orthorhombic NiGe (Pnma), +1% biaxial strain in the (001) plane by r²SCAN => density of states within about 0.2 eV of the Fermi level 0.269 states/eV per atom
ZrW3S4Se4 (P-6m2), under biaxial strain of +1.2% in the (0001) plane by GFN1-xTB (tight binding) (remark: doubtful: it relaxed to a cell whose proportions differ from the given one's by over 8%) => energy relative to the unstrained cell 2.925 meV/atom, mean in-plane stress, positive in tension 2.200 GPa
Al2TeSe, atomically thin sheet by GGA-PBEsol (remark: doubtful) => ionization potential 5.21 eV
PtS2, atomically thin sheet by LDA => ionization potential 6.52 eV
Sn3GeSi2N8 (Pm), +1.5% uniaxial deformation along [010], cell otherwise fixed by optB88-vdW => mean electron mass 0.22 electron masses
CdAu2Y (Fm-3m), at the lattice parameters of YAu2In by GGA-PBEsol (remark: without LO-TO splitting) => top optical phonon 155 cm⁻¹
Ga2In2SSe3 (P3m1), under biaxial strain of +2.4% in the (0001) plane by MACE-MPA-0+D3(BJ) (machine-learned potential) => volume 27.7 Å³ per atom
Mn3RuSi4 (R3), at 4 GPa by GGA-PBE => density of states within about 0.2 eV of the Fermi level 0.623 states/eV per atom, spin polarisation near the Fermi level -50.79 %, largest spin moment on one atom 0.964 μB
AlAuPt10P2 (Pmmm), under biaxial strain of +1.5% in the (001) plane by AM05 (remark: doubtful) => density of states within about 0.4 eV of the Fermi level 0.445 states/eV per atom
Sn2Co2Ni (P3m1) by GGA-PBE => energy of formation 0.08 eV per atom
RbBa4Sb3O (I4/mcm), +1% biaxial strain in the (001) plane by SevenNet-0 (machine-learned potential) => volume 38.9 Å³ per atom
TaPb2BiO6 (C2/m) by r²SCAN => volume 15.1 Å³ per atom
MoWTa (Fmm2), under biaxial strain of +3% in the (001) plane by GGA-PBE => longest distance from W to its first shell of neighbours 2.884 Å, strain normal to the (001) plane -2.695 %
PdPtTi2Si2 (Pmn21), uniaxially strained by +1.2% along [001] by LDA => calculated band gap 0.00 eV
Ti2Hf3N5 (C2/m), +1.5% biaxial strain parallel to (100), zero out-of-plane strain by r²SCAN => density of states within about 0.2 eV of the Fermi level 0.393 states/eV per atom
NbFeS4 (P2/m) by r²SCAN => density of states within about 0.2 eV of the Fermi level 0.390 states/eV per atom, spin polarisation near the Fermi level -66.79 %, largest spin moment on one atom 1.231 μB
CaCd2P2 (P-3m1) by B3LYP => calculated band gap 2.19 eV [experimental value: band gap = 1.58 eV (powder, photoluminescence)]
Ga3P2N (Cc), -2.4% uniaxial deformation along [010], cell otherwise fixed by HSE06@PBE => calculated band gap 1.90 eV
AlNi (R-3m), +1.6% uniaxial deformation along [1-100], cell otherwise fixed by GGA-PBE => calculated band gap 0.00 eV [experimental value: unstrained AlNi (CsCl structure, Pm-3m): band gap = 0 eV (metallic, no gap)]
GeSnN2 (R-3m) by GGA-PBE => calculated band gap 0.00 eV
MoNb3N4 (Pmm2), uniaxially strained by +1.5% along [010] by r²SCAN => volume 10.8 Å³ per atom
CdSiO3 (R-3c) by rSCAN => volume 9.2 Å³ per atom [experimental value: CdSiO3 (P21/c): volume = 12.62 Å³/atom (293 K, diffraction)]
RbCuTiN2 (P-4m2) by HSE06 => calculated band gap 1.81 eV
Ta2Nb2AsP3 (C2), -2% uniaxial strain along [100] by LDA (remark: doubtful) => density of states within about 0.2 eV of the Fermi level 0.110 states/eV per atom
ScSbSe2Te, atomically thin sheet, ε_biax = +0.5% in plane by LDA => calculated band gap 0.62 eV
FeLiP (P4/nmm), +4.5% uniaxial deformation along [110], cell otherwise fixed by TPSS => density of states within about 0.2 eV of the Fermi level 0.491 states/eV per atom
VPbNSb (P3m1) by LAK => density of states within about 0.2 eV of the Fermi level 0.378 states/eV per atom, mean Fermi velocity 8.081 10⁵ m/s, spin polarisation near the Fermi level 14.35 %, largest spin moment on one atom 1.585 μB
Mn2ScLuO6 (P-3m1) by PET-OMat-S (machine-learned potential) (remark: without LO-TO splitting) => top optical phonon 726 cm⁻¹
Co3Ge2 (P-6m2), uniaxially strained by -1.5% along [0001] by optB88-vdW => density of states within about 0.2 eV of the Fermi level 0.840 states/eV per atom, spin polarisation near the Fermi level -22.70 %, largest spin moment on one atom 0.765 μB
Hg5SeTe4 (I4/mmm) by r²SCAN => density of states within about 0.2 eV of the Fermi level 0.551 states/eV per atom
hexagonal Ni2Si by PW91 => density of states within about 0.2 eV of the Fermi level 0.579 states/eV per atom
SnAl2CaO6 (R32) by SevenNet-0 (machine-learned potential) => volume 10.3 Å³ per atom